Simulation summary

Within r²SCAN+rVV10, Y$_3$HgTe$_2$ (Immm) is found to have a volume per atom of 28.7 Å³ per atom. Y$_2$Ni$_3$B$_6$ (Cmmm) was studied in r2SCAN, where its volume per atom equals 10.5 Å³ per atom. Ag$_2$InGaSe$_4$ (I$\bar{4}$) was studied in r2SCAN, where its volume per atom equals 26.4 Å³ per atom. Tm2FeAl3 (P63/mmc) was studied in r2SCAN, where its volume per atom equals 18.6 Å³ per atom. In experiments on MgNi2Sn (Fm-3m), the volume is 14.17 Å³/atom (diffraction). Within r2SCAN, L21 MgNi$_2$Sn is found to have a volume per atom of 14.2 Å³ per atom. Within r2SCAN, InO (I4/mmm) is found to have a volume per atom of 18.2 Å³ per atom. Within r2SCAN, luzonite Ga$_{0.75}$Al$_{0.25}$As (P$\bar{4}$3m) is found to have a volume per atom of 22.8 Å³ per atom. GdCuAs$_2$ (P4/nmm) was studied in r2SCAN, where its volume per atom equals 19.0 Å³ per atom. TcCoIn (I4mm) was studied in r2SCAN, where its volume per atom equals 14.8 Å³ per atom. Within r2SCAN, Ca3AsCl3 (Pm-3m) is found to have a volume per atom of 27.1 Å³ per atom. Ge$_2$Te$_3$ (P$\bar{3}$1m) was studied in r²SCAN+rVV10, where its volume per atom equals 29.6 Å³ per atom. In the lab, CaHI (P4/nmm) shows a volume of 24.70 Å³/atom (diffraction). CaHI (P4/nmm) was studied in r²SCAN+rVV10, where its volume per atom equals 23.4 Å³ per atom. When Ca2SnO4 (Pbam) is measured, the volume is 13.02 Å³/atom (diffraction). Ca2SnO4 (Pbam) was studied in r2SCAN, where its volume per atom equals 13.0 Å³ per atom. Within r2SCAN, MnNi$_7$ (Fm$\bar{3}$m) is found to have a volume per atom of 10.8 Å³ per atom. Within r2SCAN, Sc2Ge (Cmcm) (no spin) is found to have a volume per atom of 21.0 Å³ per atom. CsSO$_2$F (cesium fluorosulfite) (P2$_1$/m) was studied in r²SCAN+rVV10, where its volume per atom equals 21.2 Å³ per atom.